First-principles data

formula  space group  case  method  remark  result  experiment
HfWCN  P3m1  -  LAK  -  DOS within ~0.4 eV of EF 0.375 states/eV per atom  -
Ta2NbSi6  C222  -  r2SCAN meta-GGA  -  DOS within ~0.4 eV of EF 0.287 states/eV per atom  -
Si7C3Ge4  Imm2  -  GFN1-xTB (tight binding)  -  DOS within ~0.4 eV of EF 0.065 states/eV per atom  -
WMoO2S2  P-6m2  substitutional F impurity at the S site, site fraction 1/8  r2SCAN meta-GGA  doubtful: the average over energy may be far from the value at the Fermi level itself, and can even change the other way  DOS within ~0.4 eV of EF 0.148 states/eV per atom  -
Hf2AuCuSi4  P-4m2  substitutional Mn impurity at the Cu site, site fraction 1/4  DFT (PBEsol)  doubtful  DOS within ~0.4 eV of EF 0.435 states/eV per atom; net spin magnetization integrated over the cell 0.001 μB; largest atomic spin magnetic moment 0.000 μB; spin polarization ratio near the Fermi energy -0.46 %  -
CaNiH3  Pm-3m  Sr substituting for Ca, 1 in 8  DFT (PBEsol)  doubtful  DOS within ~0.4 eV of EF 0.198 states/eV per atom  -
Y2Ti2GeSi  P4mm  neutral Ti vacancy defect, simulation box of 24 atoms  rSCAN  -  DOS within ~0.4 eV of EF 1.038 states/eV per atom  -
CaIrO3  Cmcm  -  DFT (PBE)  -  DOS within ~0.4 eV of EF 0.484 states/eV per atom; spin polarization ratio near the Fermi energy -14.98 %; largest atomic spin magnetic moment 0.383 μB  -
HfTe2  P-3m1  substitutional Ti impurity at the Hf site, site fraction 1/9  PBE+D3(BJ)  -  DOS within ~0.4 eV of EF 0.318 states/eV per atom  -
Zr3Ti10Mo2N15  C2/m  pair in the far arrangement  DFT (PBEsol)  -  DOS within ~0.4 eV of EF 0.391 states/eV per atom; pair association energy (negative favors association) -0.004 eV  -
Cu3Ga  P63/mmc  -  r2SCAN meta-GGA  doubtful  DOS within ~0.4 eV of EF 0.253 states/eV per atom  -
Nb2WCN2  P3m1  neutral N vacancy (next to 3 Nb and 3 W), 24-atom cell  DFT (PBE)  -  DOS within ~0.4 eV of EF 0.395 states/eV per atom  -
ZrSeTe  P-6m2  neutral Te-on-Se antisite, 24-atom cell  DFT (PBE)  -  DOS within ~0.4 eV of EF 0.512 states/eV per atom  -
CaPd2Si2  I4/mmm  neutral Pd vacancy defect, simulation box of 25 atoms  DFT (PBEsol)  -  DOS within ~0.4 eV of EF 0.512 states/eV per atom  -
CuCo2S4  I41/amd  substitutional Ag impurity at the Cu site, site fraction 1/4  r2SCAN meta-GGA  -  DOS within ~0.4 eV of EF 0.435 states/eV per atom  -
Nb4WCN4  P3m1  substitutional P impurity at the C site, site fraction 1/4  r²SCAN+SOC  -  DOS within ~0.4 eV of EF 0.189 states/eV per atom  -
La5Sb3  P63/mcm  neutral La vacancy (8-fold site), 32-atom cell  r2SCAN meta-GGA  -  DOS within ~0.4 eV of EF 0.954 states/eV per atom  -
CsCl-type LiHg  -  neutral Li vacancy defect, simulation box of 32 atoms  r2SCAN meta-GGA  -  DOS within ~0.4 eV of EF 0.305 states/eV per atom  -
GeSiCSn  R3m  at a (0001) biaxial strain of -2%, indices referred to the ordered structure's axes  DFT-LDA  -  DOS within ~0.4 eV of EF 0.082 states/eV per atom  -
InGaPSb  R3m  substitutional Zn impurity at the In site, site fraction 1/7  WC  -  DOS within ~0.4 eV of EF 0.167 states/eV per atom  -
Ru3IrO8  Pmmm  Sb substituting for Ru (site 1 of 3), 1 in 6  DFT (PBE)  -  DOS within ~0.4 eV of EF 0.568 states/eV per atom  -
MoSiC2  P3m1  substitutional P impurity at the C site (site 6 of 6), dopant: P, 4.17%  DFT (PBEsol)  -  DOS within ~0.4 eV of EF 0.478 states/eV per atom  -
ZrTaN2  P-6m2  neutral C in an interstitial position, simulation box of 36 atoms  SCAN  -  DOS within ~0.4 eV of EF 0.330 states/eV per atom  -
ZrN  P63/mmc  -  SCAN  -  DOS within ~0.4 eV of EF 0.254 states/eV per atom  -
MoRu  P-6m2  ε_biaxial = +1.2%, strain plane (0001)  DFT (PBEsol)  -  DOS within ~0.4 eV of EF 0.971 states/eV per atom  -
Ni3Si  R-3m  substitutional Au impurity at the Ni site, 4.17% Au doping, +1.2% biaxial strain in the (111) plane  DFT (PBEsol)  -  DOS within ~0.4 eV of EF 0.478 states/eV per atom  -
Li  Im-3m  -  DFT-LDA  -  DOS within ~0.4 eV of EF 0.491 states/eV per atom; Hill-averaged shear modulus GH 4.17 GPa; Young's modulus (Voigt–Reuss–Hill average) 11.46 GPa; elastic stiffness constant C11 15.96 GPa; elastic stiffness constant C12 14.92 GPa; elastic stiffness constant C44 11.51 GPa  shear modulus = 4.2 GPa (β (bcc, A2)), Young's modulus = 11.8 GPa, C11 = 13.42 GPa (bcc, single crystal, 298 K), C12 = 11.4 GPa (single crystal, 298 K, adiabatic), C44 = 9.6 GPa (single crystal)
Ta3NbS7Se  P3m1  neutral S vacancy defect (site 5 of 7), simulation box of 36 atoms  r²SCAN+D3(BJ)  -  DOS within ~0.4 eV of EF 0.554 states/eV per atom  -
Na2CuTiS4  P-6m2  Cl substituting for S (next to 3 Ti), 6.25% Cl  r2SCAN meta-GGA  -  DOS within ~0.4 eV of EF 0.462 states/eV per atom  -
Ta2Ga3  P4/m  -  DFT (PBE)  -  DOS within ~0.4 eV of EF 0.466 states/eV per atom  -
ScTiN2  Pmmn  neutral Ti vacancy defect, simulation box of 32 atoms  DFT (PBE)  -  DOS within ~0.4 eV of EF 0.200 states/eV per atom  -
MoAlB MAB phase  Cmcm  W substituting for Mo, 25% W  DFT-LDA  -  DOS within ~0.4 eV of EF 0.222 states/eV per atom  -